Simulation summary

We ran PBE+D3(BJ) on I-gold monobromide and found that its cell parameter a is 7.021 Å and its calculated density is 8.166 g/cc. Experiment gives it a = 6.94, c = 9.252 Å (diffraction). Experiment gives AuBr (phase not stated) a density of 7.9 g/cm³.
When In2Ge2O7 (Fd-3m) (+1.2% uniaxial strain along [111]) is calculated with DFT-PBE, the cell parameter a is 9.877 Å, the calculated density is 6.714 g/cc, the mean NN distance is 1.971 Å, the min. Ge–1NN distance is 1.902 Å and the longest Ge–X distance (X = first-shell neighbor) is 1.934 Å.
We ran PBE+D3(BJ) on Sn4S5Se3 (Cm) (at 4 GPa) and found that its cell parameter a is 23.11 Å, its b-axis length is 3.677 Å, its lattice parameter c is 6.353 Å, its calculated density is 5.569 g/cc, its mean NN distance is 2.595 Å and its min. Se–1NN distance is 2.664 Å.
When Sr2TiSnO6 (I4/m) (+1% uniaxial strain along [001]) is calculated with DFT-PBE, the cell parameter a is 5.638 Å, the lattice parameter c is 8.198 Å, the calculated density is 5.579 g/cc, the mean NN distance is 2.120 Å, the min. Ti–1NN distance is 1.972 Å and the longest Ti–X distance (X = first-shell neighbor) is 2.000 Å.
When lutetium trifluoride (P-3m1) (4 GPa) is calculated with DFT-PBEsol (remark: doubtful), the cell parameter a is 3.752 Å, the lattice parameter c is 4.166 Å, the mean NN distance is 2.153 Å, the min. Lu–1NN distance is 2.083 Å and the longest Lu–X distance (X = first-shell neighbor) is 2.224 Å.
We ran DFT-PBEsol on MoRu (P-6m2) and found that its cell parameter a is 2.739 Å, its lattice parameter c is 4.402 Å, its calculated density is 11.44 g/cc, its mean NN distance is 2.710 Å, its min. Ru–1NN distance is 2.710 Å and its longest Ru–X distance (X = first-shell neighbor) is 2.739 Å.
When ThSb2 (P4/nmm) (-0.75% biaxial strain in the (110) plane) is calculated with DFT-PBEsol, the cell parameter a is 4.359 Å, the lattice parameter c is 8.931 Å, the calculated density is 9.308 g/cc, the mean NN distance is 3.124 Å, the min. Sb–1NN distance is 3.064 Å and the longest Sb–X distance (X = first-shell neighbor) is 3.303 Å. In experiments on unstrained ThSb2 (C38, P4/nmm), a = 4.34, c = 9.15 Å.
We ran DFT-PBE on TaNb2N3 (P-6m2) and found that its cell parameter a is 2.957 Å, its lattice parameter c is 8.665 Å, its calculated density is 10.34 g/cc and its mean NN distance is 2.233 Å.
When Pb2TiNbO6 (P4/mmm) is calculated with DFT-PBEsol, the cell parameter a is 3.984 Å, the lattice parameter c is 7.962 Å, the calculated density is 8.555 g/cc, the mean NN distance is 2.131 Å, the min. O–1NN distance is 1.973 Å and the longest O–X distance (X = first-shell neighbor) is 2.008 Å.
We ran DFT-r2SCAN on NaCrSe2 (R-3m) (+1% biaxial strain in the (0001) plane) and found that its cell parameter a is 3.796 Å, its lattice parameter c is 20.11 Å, its calculated density is 4.624 g/cc, its mean NN distance is 2.674 Å, its min. Se–1NN distance is 2.577 Å and its longest Se–X distance (X = first-shell neighbor) is 2.577 Å. In experiments on unstrained NaCrSe2 (R-3m), a = 3.732, c = 20.237 Å (4 K, diffraction).
When Fe3Co2Ni (Cmmm) (-1.5% uniaxial strain along [100]) is calculated with DFT-PBEsol, the cell parameter a is 3.738 Å, the b-axis length is 11.31 Å, the lattice parameter c is 3.093 Å, the calculated density is 8.737 g/cc, the mean NN distance is 2.421 Å and the min. Fe–1NN distance is 2.416 Å.
When TaNbP2 (Imm2) (Imm2 configuration, 33% heteroatomic pairs) is calculated with DFT-PBE, the cell parameter a is 3.339 Å, the b-axis length is 3.343 Å, the lattice parameter c is 34.26 Å, the calculated density is 8.751 g/cc and the mean NN distance is 2.537 Å.
We ran DFT-PBE on W5GeSi9 (Fmm2) and found that its cell parameter a is 4.587 Å, its b-axis length is 22.93 Å, its lattice parameter c is 7.904 Å, its calculated density is 9.945 g/cc, its mean NN distance is 2.611 Å and its min. Si–1NN distance is 2.598 Å.
When ZrMoCS (P-6m2) is calculated with DFT-PBEsol, the cell parameter a is 3.348 Å, the lattice parameter c is 22.90 Å, the calculated density is 6.909 g/cc, the mean NN distance is 2.320 Å, the min. C–1NN distance is 2.141 Å and the longest C–X distance (X = first-shell neighbor) is 2.302 Å.
When Pt4AgCuIn2 (P4/mmm) (-1.5% axial strain in the [110] direction) is calculated with DFT (LDA), the cell parameter a is 4.002 Å, the lattice parameter c is 7.672 Å, the calculated density is 15.97 g/cc, the mean NN distance is 2.745 Å, the min. Pt–1NN distance is 2.724 Å and the longest Pt–X distance (X = first-shell neighbor) is 2.852 Å.
We ran r2SCAN+D3(BJ) on SnSTe (P3m1) and found that its cell parameter a is 3.885 Å, its lattice parameter c is 25.07 Å, its calculated density is 5.643 g/cc, its mean NN distance is 2.748 Å, its min. S–1NN distance is 2.631 Å and its longest S–X distance (X = first-shell neighbor) is 2.651 Å.